At the r2SCAN meta-GGA level, YScGa2N4 [P4mm] shows a theoretical density of 5.905 g/cc, a mean NN distance of 2.029 Å, a cell parameter a of 3.284 Å, a c-axis length of 8.585 Å and an avg. NN distance at the Ga site (6 neighbors) of 2.221 Å.
At the DFT (PBEsol) level, LiBSiO4 [I-4] shows a theoretical density of 2.747 g/cc, a mean NN distance of 1.575 Å, a cell parameter a of 4.407 Å, a c-axis length of 6.837 Å and an avg. NN distance at the Si site (4 neighbors) of 1.640 Å. When it is measured, a = 4.379, c = 6.778 Å (single crystal, single-crystal diffraction).
At the DFT (PBEsol) level, ordered Sn0.5Ge0.5O2 [I4_1md] shows a theoretical density of 6.518 g/cc, a mean NN distance of 1.914 Å, a cell parameter a of 6.528 Å, a c-axis length of 6.106 Å, an average bond length from Sn to its 6 closest atoms of 2.047 Å and an average bond length from Ge to its 6 closest atoms of 1.930 Å.
According to DFT (PBEsol), rock-salt barium selenide has a theoretical density of 5.113 g/cc, a mean NN distance of 3.275 Å, a cell parameter a of 6.550 Å and an avg. NN distance at the Se site (6 neighbors) of 3.275 Å. Experiment gives BaSe (Fm-3m) a density of 5.02 g/cm³ (cubic, 298 K) and a = 6.6 Å.
According to DFT (PBEsol), ordered KI0.25Cl0.75 [Pm-3m] has a theoretical density of 2.355 g/cc, a mean NN distance of 3.250 Å, a cell parameter a of 6.501 Å, an average bond length from Cl to its 6 closest atoms of 3.250 Å and an average bond length from I to its 6 closest atoms of 3.250 Å.
At the DFT (PBEsol) level, Nb3ZrC4 [Pm-3m] shows a theoretical density of 7.623 g/cc, a mean NN distance of 2.249 Å, a cell parameter a of 4.499 Å, an average bond length from Zr to its 6 closest atoms of 2.249 Å and an average bond length from Nb to its 6 closest atoms of 2.249 Å.
At the r2SCAN meta-GGA level, AlYN2 [P4/nmm] shows a theoretical density of 4.981 g/cc, a mean NN distance of 1.985 Å, a cell parameter a of 3.325 Å, a c-axis length of 8.678 Å and an avg. NN distance at the Y site (6 neighbors) of 2.366 Å.
According to DFT (PBEsol), ZrTa3C4 [Pm-3m] has a theoretical density of 12.49 g/cc, a mean NN distance of 2.246 Å, a cell parameter a of 4.493 Å, an average bond length from Zr to its 6 closest atoms of 2.246 Å and an average bond length from Ta to its 6 closest atoms of 2.246 Å.
According to DFT (PBEsol), wurtzite mercury sulfide has a theoretical density of 7.564 g/cc, a cell parameter a of 4.167 Å, a c-axis length of 6.795 Å and an avg. NN distance at the Hg site (4 neighbors) of 2.550 Å. When HgS (phase not stated) is measured, the density is 8.1 g/cm³.
According to DFT (PBEsol), wurtzite indium antimonide (input geometry: Cmc2_1, No. 36) has a theoretical density of 5.668 g/cc, a mean NN distance of 2.821 Å, a cell parameter a of 4.599 Å, a c-axis length of 7.567 Å and a shortest interatomic distance involving In of 2.821 Å. As measured, InSb (P63mc) has a = 4.571, c = 7.522 Å (nanostructure, X-ray diffraction). As measured, InSb (zincblende, F-43m) has a density of 5774 kg/m³ (300 K).
According to DFT (PBEsol), antifluorite beryllium carbide ((001)-plane biaxial strain: -0.8%) has a theoretical density of 2.531 g/cc, a mean NN distance of 1.857 Å, a min. C–1NN distance of 1.857 Å, a d_max from C to its first coordination shell of 1.857 Å and an out-of-plane strain normal to (001) of 0.056 %. As measured, unstrained Be2C (Fm-3m) has a density of 2.4 g/cm³.
According to DFT (PBEsol), Ru2Pt [P-3m1] has a theoretical density of 15.81 g/cc, a mean NN distance of 2.607 Å, a cell parameter a of 2.694 Å, a c-axis length of 6.636 Å and an avg. NN distance at the Pt site (12 neighbors) of 2.735 Å.
According to DFT (PBEsol), VZrN2 [R-3m] has a theoretical density of 6.983 g/cc, a mean NN distance of 2.137 Å, a cell parameter a of 3.091 Å, a c-axis length of 14.68 Å and an avg. NN distance at the V site (6 neighbors) of 2.108 Å.
According to DFT (PBEsol), cuprite (copper(I) oxide) (uniaxial strain ε = +1.5% along [001]) has a theoretical density of 6.265 g/cc, a mean NN distance of 1.833 Å, a min. O–1NN distance of 1.833 Å, a d_max from O to its first coordination shell of 1.833 Å and a mean lateral strain ε_lat of -0.705 %. As measured, unstrained Cu2O (Pn-3m) has a density of 6.1 g/cm³.
According to DFT (PBEsol), Ga4SbN3 [P-43m] has a theoretical density of 6.139 g/cc, a mean NN distance of 2.102 Å, a cell parameter a of 4.929 Å, an average bond length from Sb to its 4 closest atoms of 2.424 Å and an average bond length from N to its 4 closest atoms of 2.056 Å.
At the DFT (PBEsol) level, MoVCSi [P3m1] shows a theoretical density of 6.648 g/cc, a mean NN distance of 2.223 Å, a cell parameter a of 2.855 Å, a c-axis length of 6.619 Å and an avg. NN distance at the V site (3 neighbors) of 2.098 Å.
According to DFT (PBEsol), TiWC2 [P-6m2] has a theoretical density of 10.25 g/cc, a mean NN distance of 2.164 Å, a cell parameter a of 2.938 Å, a c-axis length of 11.09 Å and an avg. NN distance at the Ti site (6 neighbors) of 2.200 Å.
At the DFT (PBEsol) level, TaHfB4 [Pmmm] shows a theoretical density of 11.91 g/cc, a mean NN distance of 2.009 Å, an average bond length from Hf to its 12 closest atoms of 2.461 Å and an average bond length from Ta to its 12 closest atoms of 2.453 Å.
At the DFT (PBEsol) level, Pd [Fm-3m] (+2.25% biaxial strain in the (001) plane) shows a theoretical density of 12.04 g/cc, a mean NN distance of 2.724 Å, a min. Pd–1NN distance of 2.724 Å, a d_max from Pd to its first coordination shell of 2.801 Å and an out-of-plane strain normal to (001) of -3.441 %. Experiment gives unstrained Pd (cubic, Fm-3m) a density of 12 g/cm³ (293 K).
According to r2SCAN meta-GGA, RhPt [R-3m] has a theoretical density of 16.99 g/cc, a mean NN distance of 2.735 Å, a cell parameter a of 2.748 Å, a c-axis length of 13.37 Å and an avg. NN distance at the Rh site (12 neighbors) of 2.741 Å.
According to DFT (PBEsol), TlYS2 [R-3m] has a theoretical density of 5.925 g/cc, a mean NN distance of 2.839 Å, a cell parameter a of 3.961 Å, a c-axis length of 22.11 Å and an avg. NN distance at the S site (6 neighbors) of 2.950 Å. In the lab, TlYS2 (R-3m) shows a = 4.04, c = 22.47 Å (alpha-NaFeO2 type).
At the DFT (PBEsol) level, antifluorite lithium sulfide [Fm-3m] ((110)-plane biaxial strain: +1.5%) shows a theoretical density of 1.652 g/cc, a mean NN distance of 2.453 Å, a min. Li–1NN distance of 2.453 Å, a d_max from Li to its first coordination shell of 2.480 Å and an out-of-plane strain normal to (110) of -0.656 %. When unstrained Li2S (Fm-3m) is measured, the density is 1.66 g/cm³.
At the DFT (PBEsol) level, TaN [P63mc] shows a theoretical density of 12.67 g/cc, a mean NN distance of 1.965 Å, a cell parameter a of 3.121 Å, a c-axis length of 6.057 Å and a shortest interatomic distance involving Ta of 1.965 Å. In the lab, TaN (hexagonal, P-62m) shows a density of 14.36 g/cm³ (theoretical (X-ray) density).
At the DFT (PBEsol) level, Ti2CN [P4/mmm] shows a theoretical density of 5.275 g/cc, a mean NN distance of 2.122 Å, an average bond length from C to its 6 closest atoms of 2.124 Å and an average bond length from N to its 6 closest atoms of 2.124 Å.